PtS in P4$_{2}$/mmc (under uniaxial strain of -0.5% in the [001] direction) was studied in DFT-PBE, where its energy relative to the unstrained cell equals 0.287 meV/atom and its uniaxial stress, positive in tension equals -0.973 GPa.
AlGaN$_{2}$ in P4/mmm was studied in HSE06@PBE, where its calculated band gap equals 2.36 eV.
Ni$_{2}$YB$_{2}$C in I4/mmm was studied in DFT-PBEsol, where its bulk modulus equals 199 GPa. In experiments on it, the bulk modulus is 200 GPa (298 K, compression under pressure).
AlN (+1.5% isotropic strain within the (0001) plane) was studied in LDA (VWN), where its hole mass (harmonic mean over directions) equals 0.656 m_e.
RuWTiC in P$\bar{6}$m2 was studied in DFT-r2SCAN, where its volume equals 12.6 Å³/atom.
hexagonal Li$_{3}$Sb in P6$_{3}$/mmc was studied in mBJ, where its electron effective mass equals 0.32 m_e.
LiKS in F$\bar{4}$3m was studied in HSE06@PBE, where its calculated band gap equals 3.77 eV.
Within DFT-PBEsol, InScN$_{2}$ in P$\bar{4}$m2 (-0.5% isotropic strain within the (001) plane) is found to have a lattice constant a of 3.476 Å, a lattice constant c of 4.870 Å, a density of 5.298 g/cm³, a mean distance to the nearest neighbour of 2.105 Å, a shortest distance from N to its first shell of neighbours of 2.086 Å and a longest distance from N to its first shell of neighbours of 2.159 Å.
Within DFT-PBEsol, CdAlInSe4 in I-4 is found to have a transverse speed of sound in a polycrystal of 1.895 km/s and an elastic Debye temperature of 210.5 K.
Ti2MoRu in P4/mmm was studied in DFT-r2SCAN, where its elastic Debye temperature equals 425.2 K.
Ba$_{2}$NF in R$\bar{3}$m was studied in DFT-r2SCAN, where its density equals 5.582 g/cm³, its mean distance to the nearest neighbour equals 2.797 Å, its lattice constant a equals 3.992 Å, its lattice constant c equals 19.89 Å and its mean distance from the F site to its 6 nearest neighbours equals 2.932 Å.
Within PBE0, GaInN$_{2}$ in P$\bar{4}$m2 is found to have a calculated band gap of 1.98 eV. As measured, In0.5Ga0.5N (alloy, wurtzite, P63mc) has a band gap of 1.75 eV (film, 295 K, optical absorption).
Within SCAN, SnPb$_{2}$S$_{2}$Se in P$\bar{3}$m1 (remark: doubtful: it includes the strain energy of another functional's geometry) is found to have a formation energy of -0.51 eV/atom.
NbHf$_{2}$CN$_{2}$ in P$\bar{3}$m1 was studied in DFT-r2SCAN, where its elastic constant C33 equals 481.8 GPa, its elastic constant C44 equals 211.5 GPa, its Drude plasma energy (mean over directions) equals 6.476 eV, its Drude plasma energy (in the basal plane) equals 6.926 eV, its Drude plasma energy (along c) equals 5.464 eV and its resistivity times mean free path, ρλ (mean over directions) equals 9.561 10⁻¹⁶ Ω m².
Within DFT-r2SCAN, IrSe$_{2}$ in P4$_{2}$/mnm is found to have a density of states within about 0.2 eV of the Fermi level of 1.123 states/eV per atom.
Within DFT-PBEsol, zinc-blende BP in F-43m (at 6 GPa) is found to have a mean lattice thermal conductivity at 300 K of 611.3 W/(m K) and a mean lattice thermal conductivity at 300 K with a single isotope of each element of 697.7 W/(m K). Experimentally, BP (zincblende, F-43m) at ambient pressure has a thermal conductivity of 4.6 W/(cm K), or 460 W/(m K).